Simulation summary

SnHfSi₂O₈ in Pmmm by HSE06@PBE → calculated smallest direct gap 3.885 eV
ScYAlN3 in P3m1, on the lattice of ScInAlN3 by HSEsol → calculated smallest direct gap 2.386 eV
ordered Al₀.₂₅Ga₀.₇₅N in P4̄3m, in the unit cell of Sc₃AlN₄ by HSE06 → calculated smallest direct gap 2.160 eV; vs measured: Al0.25Ga0.75N (alloy, P63mc): band gap = 3.95 eV (film, 106 nm, 300 K, spectroscopic ellipsometry)
MoS₂, two-dimensional (2D) nanosheet, biaxial in-plane strain ε = +0.8% by PBEsol → calculated smallest direct gap 1.720 eV
SnGe₂SiO₈ in P1̄, (001) plane strained biaxially by +1% by vdW-DF-C09 → calculated smallest direct gap 1.460 eV
InP, (001) plane strained biaxially by -1% by SCAN → calculated smallest direct gap 1.010 eV; vs measured: unstrained InP (zincblende, F-43m): band gap = 1.42 eV
GeS₂ in P4₂/nmc, (001) plane strained biaxially by -1.5% by MS2 → calculated smallest direct gap 1.952 eV
Sn₂Zr₂S₇Se in P3m1, pressurized to 1 GPa by r2SCAN+rVV10 → calculated smallest direct gap 1.381 eV
monoclinic WMgO₄, (010) plane strained biaxially by -3% by PBEsol → calculated smallest direct gap 3.253 eV; vs measured: unstrained WMgO4 (wolframite, P2/c): band gap = 4.06 eV (direct, optical absorption)
AlScLa₂O₆ in P4/mmm by HSE03 → calculated smallest direct gap 4.039 eV
PtSnS₂Se₂ in P3m1 by r2SCAN+D3(BJ) → calculated smallest direct gap 1.408 eV
Cd2Mg6S5Se3 in P3m1, +3% biaxial strain in the (0001) plane by mBJ → calculated smallest direct gap 2.707 eV
ordered AlTe₀.₅Se₀.₅ in P6̄m2, [112̄0]–[0001] shear strain: +4.5% by PBE+D3(BJ) → calculated smallest direct gap 1.207 eV
HfCs₂S₃ in P2₁/m by GLLB-SC → calculated smallest direct gap 3.059 eV
ordered PtS₁.₄Se₀.₆ in P3m1 by HSE06@PBE (remark: doubtful: the k-points may have missed a band edge, or a crossing of bands) → calculated smallest direct gap 1.067 eV
Cu2InAlO4 in C2/m, +1.6% uniaxial strain along [010], other dimensions held by GLLB-SC → calculated smallest direct gap 2.586 eV
Nowotny–Juza ZnLiP, +0.5% strain applied along the [001] axis by GW (G0W0@PBE) → calculated smallest direct gap 2.450 eV
Cd₆Se₅Te in R3, +2% [0001] uniaxial strain, lateral dimensions fixed by LDA → calculated smallest direct gap 0.346 eV
wurtzite GaAs in P6₃mc, -2.25% strain applied along the [112̄0] axis by GW (G0W0@PBE) → calculated smallest direct gap 1.342 eV; vs measured: unstrained GaAs (zincblende, F-43m): band gap = 1.4 eV
LiKH₂O₂ in Pm, (100) plane strained biaxially by -1% by r2SCAN+rVV10 → calculated smallest direct gap 3.427 eV
Al₂Ga₂P₃As in Amm2 by HSE06@PBE → calculated smallest direct gap 2.167 eV
TiHfSnPbO₆ in F4̄3m, pressurized to 9 GPa by PBEsol → calculated smallest direct gap 1.976 eV
GeSe, two-dimensional (2D) nanosheet by PBE → calculated smallest direct gap 1.204 eV
scheelite-type MoSrO₄, +1% strain applied along the [001] axis by HSE06@PBE → calculated smallest direct gap 5.532 eV